ordered W0.5Mo0.5 [Pmm2, no. 25], under uniaxial strain of +2.4% in the [010] direction / EAM (force field) / volume per atom 16.0 Å³/atom
ScTaO4 [P-4m2] / PET-OMat-S (machine-learned potential) / volume per atom 10.8 Å³/atom
Y2Sc2InN5 [I4/mmm], +0.5% biaxial strain in the (001) plane / SevenNet-l3i5 (machine-learned potential) / volume per atom 13.4 Å³/atom
Y2TaNbO8 [C2], -2.25% biaxial strain in the (100) plane / MACE-MPA-0 (machine-learned potential) / volume per atom 12.4 Å³/atom
Sn [Pm-3m, no. 221], initial space group: Pm-3m / PET-OMat-S (machine-learned potential) / volume per atom 29.4 Å³/atom [experimental value: Sn (I41/amd): volume 27.06 Å³/atom (298 K, diffraction)]
TiS2 [P63/mmc], -0.5% uniaxial strain along [0001] / DFT (LDA) / volume per atom 17.6 Å³/atom [experimental value: unstrained TiS2 (C2/m): volume 39.12 Å³/atom (diffraction)]
In2AlGaO6 [Cm] / DFT-PBEsol / volume per atom 12.1 Å³/atom
tetragonal TiBaO3 [P4mm, no. 99], -1.2% biaxial strain parallel to (001) / PET-MAD-S 1.6 (machine-learned potential) / volume per atom 12.9 Å³/atom [experimental value: unstrained TiBaO3 (P4mm): volume 12.86 Å³/atom (diffraction)]